Q: What does DFT (PBE) give for ScAlO3 perovskite (space group Pnma) (+1.2% biaxial strain in the (001) plane)?
A: The static permittivity is 20.6.

Task: estimate the DFT (PBE) result for YGaO3 (space group R32, no. 155).
Answer: energy of formation -2.55 eV/atom

Q: What does PBE+D3(BJ) give for InSbSe3 (space group R3m)?
A: The hole mass (harmonic mean over directions) is 0.377 m_e, the shear modulus (Hill average) is 17.20 GPa, the Young's modulus (Hill average) is 44.82 GPa, the elastic constant C11 is 83.55 GPa and the elastic constant C12 is 35.52 GPa.

Q: What does DFT (PBEsol) give for WNbCN (space group P4/mmm, no. 123) (on the lattice of TiNbCN)?
A: The density of states within about 0.2 eV of the Fermi level is 0.533 states/eV per atom.

In experiments on CrBr2 (monoclinic, C2/m), the density is 4.236 g/cm³ (298 K).
Q: What does PBE+D3(BJ) give for CrBr2 (space group P-3m1, no. 164)?
A: The density is 4.746 g/cm³, the mean distance to the nearest neighbour is 2.636 Å, the lattice constant a is 3.762 Å, the lattice constant c is 6.044 Å and the shortest distance from Cr to another atom is 2.636 Å.

Q: What does PET-OMat-S+D3(BJ) (machine-learned potential) give for Y2Cl3 (space group C2/m)?
A: The volume is 25.4 Å³/atom.

Task: estimate the DFT (PBEsol) result for delafossite AgInO2 (+1% biaxial strain in the (0001) plane, other dimensions held).
Answer: energy relative to the unstrained cell 2.009 meV/atom and mean in-plane stress, positive in tension 2.361 GPa

Q: What does PBE+D3(BJ) give for GaAl4P5 (space group Imm2) (+0.5% uniaxial strain along [010])?
A: The calculated smallest direct gap is 1.609 eV.

Task: estimate the DFT (PBEsol) result for TiHfCN (space group P4/mmm, no. 123).
Answer: energy of formation -1.43 eV/atom

Q: What does DFT (PBEsol) give for RbPbI2Br (space group Pmmm, no. 47) (at 8 GPa)?
A: The volume is 32.9 Å³/atom.

Task: estimate the DFT-LDA result for w-BN (space group P6_3mc, no. 186) (+1.5% biaxial strain in the (0001) plane, other dimensions held).
Answer: hole mass (harmonic mean over directions) 0.710 m_e

Experimentally, unstrained BP (zinc-blende, F-43m) has an electronic permittivity of 8.2.
Q: What does DFT-LDA give for zinc-blende BP (space group F-43m, no. 216) (+1.5% biaxial strain in the (001) plane)?
A: The mean electronic relative permittivity is 9.206.

Q: What does DFT-LDA give for CdZn2STe2 (space group Cm, no. 8)?
A: The volume is 26.0 Å³/atom.

Task: estimate the DFT (PBE) result for AuCrTe2 (space group P-3m1, no. 164).
Answer: lattice constant a 4.332 Å, lattice constant c 5.874 Å, density 8.772 g/cm³ and mean distance to the nearest neighbour 2.845 Å

Task: estimate the WC result for Zr3NbC4 (space group R-3m) (-2% biaxial strain in the (0001) plane).
Answer: density of states within about 0.2 eV of the Fermi level 0.271 states/eV per atom

Task: estimate the r2SCAN meta-GGA result for Nb2CrSe4 (space group C2/m) (+2% uniaxial strain along [100], other dimensions held) (remark: doubtful).
Answer: calculated band gap 0.00 eV

Q: What does r2SCAN meta-GGA give for Au?
A: The density of states within about 0.2 eV of the Fermi level is 0.272 states/eV per atom and the mean Fermi velocity is 14.21 10⁵ m/s.

Task: estimate the MACE-MPA-0 (machine-learned potential) result for Hg4SSe2Te (space group P3m1, no. 156).
Answer: bulk modulus 39 GPa

Experiment gives Ga2S3 (Cc) a formation enthalpy of -516 kJ/mol (298 K, thermochemical tables).
Task: estimate the PBEsol+D3(BJ) result for Ga2S3 (space group R-3c, no. 167) (remark: doubtful: it includes the strain energy of another functional's geometry).
Answer: energy of formation -0.73 eV/atom

Q: What does HSE06@PBE give for MgSnSi2O7 (space group C2, no. 5) (+3.38% shear strain between [001] and [010])?
A: The calculated band gap is 5.08 eV.

Task: estimate the DFT-LDA result for AuInNCl (space group R3m).
Answer: calculated band gap 0.00 eV

Q: What does DFT (PBE) give for Mg3ZnO4 (space group Cmmm)?
A: The energy relative to the R-3m structure is -1.93 meV/atom.

Q: What does DFT-LDA give for Cd2Zn2S3Se (space group Pmm2, no. 25)?
A: The hole mass (harmonic mean over directions) is 0.283 m_e.

Q: What does HSE06@PBE give for a free-standing 2D crystal of Ga2TeSe (-1% uniaxial strain along a shortest lattice vector)?
A: The calculated smallest direct gap is 1.793 eV.